Calculated properties

compound, space group, system, theory, remark, result, lab value
InGaF6, R-3, "(11-20) surface, 12.9 Å film", HSE06 hybrid DFT, -, theoretical smallest valence-to-conduction band gap at the same k-point 5.432 eV, -
cubic silver tetracyanoborate, P-43m, "palladium-for-silver substitution, 1-in-4 replacement", DD-r2SCANH, -, theoretical largest energy gap near the Fermi level 7.003 eV; theoretical energy of the lowest unoccupied state relative to the highest occupied state 7.003 eV; net μ_spin per cell 1 Bohr magnetons; maximum site-projected spin moment 0.831 Bohr magnetons, -
rhombohedral ordered LaP0.5As0.5, R-3m, -, PET-OMat-S (machine-learned potential), -, Voigt–Reuss–Hill shear modulus 38.07 GPa; Hill-averaged Young's modulus 96.08 GPa; stiffness matrix element C11 114.8 GPa; stiffness matrix element C12 37.78 GPa; stiffness matrix element C13 49.08 GPa; stiffness matrix element C33 103.6 GPa, -
Cu3SbS4, P-43m, "Mg substituting for Cu, 1 in 12", vdW-DF2, -, "near-Fermi-level density of states (DOS, window half-width ≈ 0.4 eV) 0.295 states/eV per atom", -
YIr2P2, -, "(100) film, about 8 Å thick (on the ordered crystal's own axes), with Rh for the outermost Ir", DFT (PBEsol), -, average nearest-neighbor distance 2.443 angstrom; height difference Δz between the highest and lowest atoms 6.598 angstrom; distance from a substituent to the closest unsubstituted atom of the slab 2.270 angstrom, -
monoclinic Sc4GeAs2Se, P2/m, "titanium-for-scandium substitution (next to 3 As, 1 Ge and 2 Se), 12.5% Ti substitution", r2SCAN meta-GGA, -, lattice constant a 6.653 angstrom; b-axis lattice constant 3.845 angstrom; cell parameter along the c axis 6.680 angstrom; average distance from the impurity site to the 6 nearest atoms 2.676 angstrom; relative change in volume per atom -2.097 %, -
monoclinic ordered GaTe0.5Se0.5, C2/m, "2D sheet, thickness 1 layer", PET-OMAD-S+D3(BJ) (machine-learned potential), -, enthalpy of formation -0.27 eV/atom, -
cubic CaY6Se8, Fm-3m, -, DFT (PBEsol), doubtful, "near-Fermi-level density of states (DOS, window half-width ≈ 0.4 eV) 0.415 states/eV per atom", -
O1-NiO2, P-3m1, "Cd substituting for Ni, 16.7% Cd", MS1, -, net μ_spin per cell 2 Bohr magnetons; maximum site-projected spin moment 0.259 Bohr magnetons, -
monoclinic Ag2In2GeO6, C2/m, "(010)-oriented surface, film thickness 9.5 Å", DFT (PBEsol), -, specific surface energy 1.04 J/m^2, -
rhombohedral SrIrCuZn, R3m, "(11-20)-oriented surface, film thickness 6.4 Å", r2SCAN meta-GGA, -, E_vac − E_F 3.53 eV, -
W2Mo5CrN8, P3m1, "P substituting for N (site 2 of 8), 12.5% P", r2SCAN+rVV10, -, "near-Fermi-level density of states (DOS, window half-width ≈ 0.4 eV) 0.433 states/eV per atom", -
In5GaP3As3, Cm, "neutral F interstitial, 36-atom cell, from the pure elements", WC, doubtful: it includes the strain energy of another functional's geometry, defect formation energy -2.31 eV, -
MgPt3, Cmmm, "Li substituting for Mg, 1 in 8", r2SCAN meta-GGA, -, lattice constant a 5.604 angstrom; b-axis lattice constant 7.643 angstrom; cell parameter along the c axis 2.829 angstrom; average distance from the impurity site to the 12 nearest atoms 2.759 angstrom; relative change in volume per atom -0.721 %, -
CsAgBr2, -, "(100) film, about 10 Å thick, with Au for the outermost Ag", DFT (PBEsol), -, average nearest-neighbor distance 2.778 angstrom; height difference Δz between the highest and lowest atoms 8.683 angstrom, -
tetragonal Nb2Si, I4/mcm, -, RPA@r2SCAN, -, enthalpy of formation -0.59 eV/atom, -
In2AlNAs2, I-4m2, "(100) surface, 7.9 Å film", HSE06 hybrid DFT, -, electron affinity χ 4.47 eV, -
monoclinic La3Ni8Sn, Cm, "neutral nickel-site vacancy (site 4 of 4), 36 atoms per supercell", r2SCAN meta-GGA, -, "near-Fermi-level density of states (DOS, window half-width ≈ 0.4 eV) 0.714 states/eV per atom", -
monoclinic Sr3MgAg8, Cm, -, OFR2, -, "near-Fermi-level density of states (DOS, window half-width ≈ 0.4 eV) 0.502 states/eV per atom", -
cubic Sc6Al2O, Fm-3m, -, DFT-LDA, -, "near-Fermi-level density of states (DOS, window half-width ≈ 0.4 eV) 0.960 states/eV per atom", -
rhombohedral BaSrIrGa, R3m, "(11-20)-oriented surface, film thickness 8.7 Å", r2SCAN meta-GGA, -, average nearest-neighbor distance 2.746 angstrom; film thickness (nucleus to nucleus) 7.138 angstrom; shortest interatomic distance 2.405 angstrom, -
hexagonal Be2Hf, P6/mmm, "scandium-for-hafnium substitution, 1-in-12 replacement", HSE06 hybrid DFT, -, "near-Fermi-level density of states (DOS, window half-width ≈ 0.4 eV) 0.421 states/eV per atom", -
cubic MnCo2Al, Fm-3m, -, DFT (PBEsol), -, "near-Fermi-level density of states (DOS, window half-width ≈ 0.4 eV) 0.712 states/eV per atom; spin polarisation of the electronic states near the Fermi level 68.18 %; maximum site-projected spin moment 2.602 Bohr magnetons", -
Ti5Mn4Co, P4/mmm, "(110) surface, 8.3 Å film", r2SCAN+rVV10, doubtful: it includes the strain energy of another functional's geometry, specific surface energy 2.31 J/m^2, -
tetragonal IrCoGe2, P4/mmm, "(110)-oriented surface, film thickness 8.2 Å", DFT-LDA, doubtful: it includes the strain energy of another functional's geometry, specific surface energy 1.08 J/m^2, -
orthorhombic La2Cu3Ga, Fmmm, "palladium-for-copper substitution (site 2 of 2), 5.56% Pd substitution", DFT (PBEsol), -, "near-Fermi-level density of states (DOS, window half-width ≈ 0.4 eV) 0.796 states/eV per atom", -
post-perovskite calcium stannate, -, "(110)-oriented surface, film thickness 12.0 Å", r2SCAN+D3(BJ)-ATM, -, ionization potential (IP) 5.84 eV, "CaSnO3 (Pnma): ionisation energy = 8.207 eV (film, 17 nm, in situ UPS)"
rhombohedral BaBi2O4, R-3m, "2D sheet, thickness 1 layer", r2SCAN+rVV10, -, CBM effective mass 1.88 m_0, -
monoclinic NbMo2Al8, C2/m, "(100)-oriented surface, film thickness 13.6 Å", r2SCAN meta-GGA, -, average nearest-neighbor distance 2.629 angstrom; film thickness (nucleus to nucleus) 12.97 angstrom; shortest interatomic distance 2.559 angstrom, -
cubic AcOH, F-43m, "(110)-oriented surface, film thickness 8.3 Å", HSE06 hybrid DFT, -, electron affinity χ 0.81 eV, -
Nb2RuSi2, C2/m, "neutral Si-on-Nb antisite, 30-atom cell, from the pure elements", DFT (PBEsol), -, defect formation energy 1.77 eV, -
tetragonal boron phosphide, P42/mnm, -, HSE06 hybrid DFT, -, theoretical bandgap 1.09 eV, BP (F-43m): band gap = 2.1 eV